DFT (r2SCAN) predicts that tetragonal Ru3CoNiAl5 in No. 99 has a V/N of 12.6 Å³ per atom. PET-OMAD-S (machine-learned potential) gives rhombohedral Al4BN4Sb in No. 160 (external pressure of 1 GPa) a V/N of 12.0 Å³ per atom. MS-PBEl gives pyrite iridium oxide (external pressure of 5 GPa) a V/N of 9.7 Å³ per atom. When IrO2 (P42/mnm) at ambient pressure is measured, the volume is 10.68 Å³/atom (diffraction). DFT (LDA) gives face-centered cubic krypton a V/N of 37.8 Å³ per atom. hybrid DFT (HSE06) gives tetragonal KV2S2O in No. 123 a V/N of 18.3 Å³ per atom. SevenNet-0 (machine-learned potential) gives cubic Li2CdGe in No. 225 a V/N of 16.8 Å³ per atom. DFT (r2SCAN) predicts that Y2Zr6SO in Fm-3m has a V/N of 22.1 Å³ per atom. PET-OMat-S+D3(BJ) (machine-learned potential) gives Pr2Zr2O5S2 in I4/mmm (at 5 GPa) a V/N of 16.9 Å³ per atom. DFT (r2SCAN) gives trigonal CoAu3Sn4 in No. 164 a V/N of 21.0 Å³ per atom. MACE-MPA-0 (machine-learned potential) predicts that Bi2FeAlO6 in P4/mmm has a V/N of 11.6 Å³ per atom. DFT (r2SCAN) predicts that cubic Li3AuTe2 in No. 214 has a V/N of 23.3 Å³ per atom. DFT (r2SCAN) predicts that Na2SiSe3 in P21/c has a V/N of 26.2 Å³ per atom. DFT (LDA) gives orthorhombic germanium telluride in No. 51 a V/N of 32.0 Å³ per atom. When GeTe (Fm-3m) is measured, the volume is 26.81 Å³/atom (diffraction). r2SCAN+D3(BJ) gives triclinic C2H9N5O7 in No. 2 a V/N of 8.2 Å³ per atom. As measured, it has a volume of 8.56 Å³/atom (173 K, diffraction). SOGGA11 gives monoclinic MgZnSSe in No. 10 a V/N of 18.1 Å³ per atom. DFT (PBEsol) gives cubic Co4CuIn in No. 216 a V/N of 12.4 Å³ per atom. EAM (force field) predicts that cubic W3Pb in No. 223 (+1.5% (111) biaxial strain) has a V/N of 19.2 Å³ per atom. PET-OMat-S (machine-learned potential) gives monoclinic RhCo6 in No. 12 (+1.5% (001) biaxial strain) a V/N of 11.7 Å³ per atom. r2SCAN+rVV10 gives tetragonal TaW4Cr4 in No. 139 a V/N of 14.1 Å³ per atom. DFT (PBEsol) gives cubic lutetium polonide in No. 225 a V/N of 29.0 Å³ per atom. In the lab, LuPo (Fm-3m) shows a volume of 29.20 Å³/atom (diffraction). DFT (PBEsol) predicts that monoclinic ZnBH5 in No. 15 has a V/N of 8.0 Å³ per atom. DFT (r2SCAN) predicts that Ca2PtO4 in Cmmm (at 6 GPa) has a V/N of 13.8 Å³ per atom. DFT (PBEsol) predicts that Al3Ga3N5As in P3m1 has a V/N of 12.8 Å³ per atom. SevenNet-l3i5 (machine-learned potential) predicts that trigonal In4NAs3 in No. 156 (uniaxial [0001] strain of +2%) has a V/N of 26.0 Å³ per atom. DFT (r2SCAN) predicts that Zr3TaSn2 in P-3m1 has a V/N of 21.3 Å³ per atom. MACE-MPA-0 (machine-learned potential) predicts that orthorhombic WMoIr2Co4 in No. 38 (-1% (001) biaxial strain) has a V/N of 12.6 Å³ per atom. hybrid DFT (HSE06) gives hexagonal ordered Mg0.875Zn0.125 in No. 187 (uniaxial [1-100] strain of +0.5%) a V/N of 21.6 Å³ per atom. hybrid DFT (HSE06) predicts that orthorhombic ordered Si0.5Sn0.5 in No. 58 has a V/N of 26.9 Å³ per atom. DFT (PBEsol) predicts that SrPbHf2O6 in Pmma (Pmma order with 33% unlike pairs) has a V/N of 13.6 Å³ per atom. hybrid DFT (HSE06) gives orthorhombic LaAuO2 in No. 58 a V/N of 17.1 Å³ per atom. PET-OMAD-S (machine-learned potential) gives CsCl-type TaRu (external pressure of 3 GPa) a V/N of 15.3 Å³ per atom. In experiments on TaRu (Pm-3m) at ambient pressure, the volume is 16.19 Å³/atom (diffraction). DFT (PBEsol) gives Zr5Te4 in I4/m (-1.5% biaxial strain in the (001) plane) a V/N of 23.7 Å³ per atom. Experiment gives unstrained Zr5Te4 (I4/m) a volume of 24.74 Å³/atom (293 K, diffraction).